1. orthorhombic MgYCo2Cu2 in No. 44: r2SCAN theoretical density 6.711 g/cm3, mean nearest-neighbour distance 2.574 angstrom, cell length a 4.807 angstrom, lattice parameter b 5.057 angstrom, c-axis length 7.292 angstrom, mean Cu–neighbor distance (6 nearest neighbors) 2.525 angstrom
2. (100)-oriented tetragonal iridium monoboride surface in No. 129, 12.8 Å thick film: r2SCAN E_surf 2.40 J/m^2
3. La2InGa in P4/mmm, (110) surface, 10.7 Å film: LDA D(E) averaged from about 0.2 eV below to about 0.2 eV above EF 0.993 states/eV per atom
4. tetragonal TaV2Ga in No. 123, lead at the gallium position (Pb_Ga), 1 of 8 replaced: PBEsol D(E) averaged from about 0.4 eV below to about 0.4 eV above EF 0.859 states/eV per atom
5. Sc6SeS5 in C2/m: SevenNet-l3i5 (machine-learned potential) (remark: without LO-TO splitting) maximum zone-center phonon frequency (no LO-TO splitting) 354 1/cm
6. L12 NbRu3, rhenium at the niobium position (Re_Nb), 1 of 8 replaced: r2SCAN (remark: doubtful) substitutional energy 0.62 eV
7. (010)-oriented monoclinic Bi3TeSe3 surface in No. 11, 4.0 Å thick film: HISS (remark: doubtful: this k-mesh is coarse for a metal) E_vac − EF 4.60 eV
8. LiRhS2 in P-3m1: HSE12s bulk elastic modulus 79 GPa
9. (100)-oriented monoclinic AuSnAs surface in No. 5, 16.7 Å thick film: HISS (remark: doubtful) E_vac − EF 5.16 eV
10. tetragonal TiPd2 in No. 139: optPBE-vdW D(E) averaged from about 0.4 eV below to about 0.4 eV above EF 0.667 states/eV per atom
11. VCo4Al5 in P4/mmm: PBEsol frequency of the lowest Γ-point optical mode (negative values denote imaginary frequencies) 104.6 1/cm
12. Bi2Fe4O9 in Pmc21: PBEsol net spin magnetic moment per cell 23.95 μ_B, highest spin magnetic moment among all atomic sites 3.446 μ_B; vs experimental value: Bi2Fe4O9 (Pbam): ordered moment 3.73 μB (single crystal, for Fe, 15 K, single-crystal neutron diffraction)
13. Gd3YO6 in R-3, Ti substituting for Y (site 2 of 2), 1 in 4: PET-OMat-S (machine-learned potential) substitutional energy 1.71 eV
14. LaPd2Ga in P63/mmc, (10-10) surface, 7.6 Å film: vdW-DF3-opt1 (remark: doubtful: it includes the strain energy of another functional's geometry) E_surf 1.57 J/m^2
15. hexagonal Hf4SiN3 in No. 194: PBEsol (remark: doubtful: the k-mesh, or the interpolation on it, may be too coarse) D(E) averaged from about 0.4 eV below to about 0.4 eV above EF 0.364 states/eV per atom
16. hexagonal Ga2S3 in P61, As substituting for Ga (site 1 of 2), 1 in 12: HSE06 calculated largest energy gap near the Fermi level 2.490 eV, calculated HOMO-LUMO gap 2.490 eV; vs experimental value: undoped Ga2S3 (Cc): band gap 3.2 eV